First-principles data

MgNi$_{18}$In$_4$SnN$_6$ (space group C2/m, #12) / r2SCAN / mean atomic volume 11.2 A^3/atom
NaHg2AlO4 (space group P42/mcm) / r2SCAN / mean atomic volume 18.2 A^3/atom
Ag$_2$GeS$_3$ (space group Cc, #9) / r2SCAN+rVV10 / mean atomic volume 21.0 A^3/atom; vs expt.: Ag2GeS3 (Cmc21): volume 22.06 Å³/atom (diffraction)
AgZn6AlTe2S6 (space group Cm) / r2SCAN / mean atomic volume 22.0 A^3/atom
W$_7$Tc$_5$Zn$_2$Si$_{22}$ (tungsten technetium zinc silicide) (space group P4/mmm, #123) / r2SCAN / mean atomic volume 13.2 A^3/atom
beta-K$_2$Te$_2$ / r2SCAN+rVV10 / mean atomic volume 40.6 A^3/atom; vs expt.: volume 42.70 Å³/atom (diffraction)
CuZr$_{16}$Br$_{31}$ (copper zirconium bromide) (space group R3m, #160) / r2SCAN+rVV10 / mean atomic volume 24.7 A^3/atom
Y$_5$Ni$_2$Sb (yttrium nickel antimonide) (space group I4/mcm, #140) / r2SCAN / mean atomic volume 24.5 A^3/atom
CsAgHfTe3 (space group P21/m) / r2SCAN+rVV10 / mean atomic volume 33.7 A^3/atom
Pb$_3$Ru$_4$O$_{13}$ (lead ruthenium oxide) (space group Pmma, #51) / r2SCAN / mean atomic volume 13.3 A^3/atom
TaNi$_2$Se$_2$ (tantalum nickel selenide) (space group Pnma, #62) / r2SCAN+rVV10 / mean atomic volume 17.1 A^3/atom
TaW$_3$Ir$_4$Pt$_4$ intermetallic (space group Amm2, #38) / r2SCAN / mean atomic volume 15.1 A^3/atom
TiVC2 (space group R-3m) / r2SCAN+rVV10 / mean atomic volume 9.4 A^3/atom
ZrCo$_2$Al$_5$ intermetallic (space group I4/mmm, #139) / r2SCAN / mean atomic volume 14.3 A^3/atom
ordered CaMg$_{1.5}$Zn$_{0.5}$AsP (space group Pm, #6) / r2SCAN / mean atomic volume 21.7 A^3/atom
AgZnBeAlTe$_4$ (space group Pc, #7) / r2SCAN+rVV10 / mean atomic volume 27.6 A^3/atom
Os$_2$Al$_2$Si (osmium aluminum silicide) (space group I4/mmm, #139) / r2SCAN / mean atomic volume 13.3 A^3/atom
Al$_2$TiO$_5$ (aluminum titanium oxide) (space group Pnma, #62) / r2SCAN / mean atomic volume 10.2 A^3/atom
Tl$_2$Si$_2$O$_7$ (space group C2/m, #12) / r2SCAN+rVV10 / mean atomic volume 12.7 A^3/atom
LiSrAs (space group P63/mmc) / r2SCAN / mean atomic volume 23.8 A^3/atom; vs expt.: LiSrAs (Pnma): volume 23.13 Å³/atom (295 K, diffraction)
Hg$_{12}$Zn$_5$RhO$_{18}$ (mercury zinc rhodium oxide) (space group Cm, #8) / r2SCAN / mean atomic volume 15.3 A^3/atom
IrSnSb (iridium tin antimonide) (space group F$\bar{4}$3m, #216) / r2SCAN / mean atomic volume 21.9 A^3/atom
LuScAl intermetallic (space group P4mm, #99) / r2SCAN / mean atomic volume 22.6 A^3/atom
Cs$_4$MgS$_3$ (cesium magnesium sulfide) (space group P$\bar{1}$, #2) / r2SCAN / mean atomic volume 35.5 A^3/atom